At the HSE06, corrected for spin-orbit coupling level, cubic BaSnO3 (space group Pm-3m) shows a calculated least direct gap of 2.99 eV. As measured, BaSnO3 (Pm-3m) has a smallest direct gap of 3.57 eV (cubic perovskite, single crystal, 300 K, STEM-EELS).
According to r2SCAN0, russellite bismuth tungstate (r2SCAN-optimized structure) has a calculated least direct gap of 4.33 eV.